formula; space group; functional; V/N [A^3/atom]; experiment
CrB-type VB; Cmcm; PET-OMat-S (machine-learned potential); 9.1; volume = 9.43 Å³/atom (diffraction)